At the r²SCAN level, HfTi$_{3}$In$_{2}$C$_{2}$ [P3m1, No. 156] shows an atomic volume of 15.7 A^3/atom.

At the r2SCAN+rVV10 level, FrBaAsSe$_{4}$ [P2$_{1}$/m, No. 11] shows an atomic volume of 34.2 A^3/atom.

At the r2SCAN+rVV10 level, (NH$_{4}$)$_{2}$Nd$_{2}$(CO$_{3}$)(C$_{2}$O$_{4}$)$_{3}$·2H$_{2}$O [P$\bar{1}$, No. 2] shows an atomic volume of 9.9 A^3/atom.

At the r²SCAN level, Ta8Au [I4/mmm] shows an atomic volume of 17.9 A^3/atom.

According to r²SCAN, Au$_{2}$GeBi [R3m, No. 160] has an atomic volume of 22.6 A^3/atom.

According to r2SCAN+rVV10, Pb$_{2}$TeS [R$\bar{3}$m, No. 166] has an atomic volume of 30.0 A^3/atom.

Measurements on Cs2MnBr4 (Pnma) find a volume of 38.27 Å³/atom (diffraction). At the r2SCAN+U+rVV10 level, Cs$_{2}$MnBr$_{4}$ [Pnma, No. 62] shows an atomic volume of 38.1 A^3/atom.

At the r²SCAN level, Cm(CO$_{3}$)$_{2}$ [Cc, No. 9] shows an atomic volume of 11.7 A^3/atom.

At the r²SCAN level, Sc$_{3}$CuO [Pm$\bar{3}$m, No. 221] shows an atomic volume of 16.1 A^3/atom.

At the r²SCAN level, PmNpO$_{4}$ [P4/mbm, No. 127] shows an atomic volume of 13.5 A^3/atom.

According to r²SCAN, ScTi$_{2}$Ni$_{9}$ [P4/mmm, No. 123] has an atomic volume of 11.7 A^3/atom.

According to r²SCAN, Ti$_{4}$CoRh$_{3}$ [P4/mmm, No. 123] has an atomic volume of 14.4 A^3/atom.

At the r2SCAN+rVV10 level, AgGe2TeSe2 [Cmc21] shows an atomic volume of 26.3 A^3/atom.

According to r²SCAN, YPdSb [P6$_{3}$mc, No. 186] has an atomic volume of 22.5 A^3/atom.

According to r²SCAN, La$_{2}$Pd$_{3}$AuAs$_{4}$ [P$\bar{4}$m2, No. 115] has an atomic volume of 20.2 A^3/atom.

According to r2SCAN+rVV10, Rb$_{3}$USn$_{2}$S$_{6}$ [C2/m, No. 12] has an atomic volume of 28.1 A^3/atom.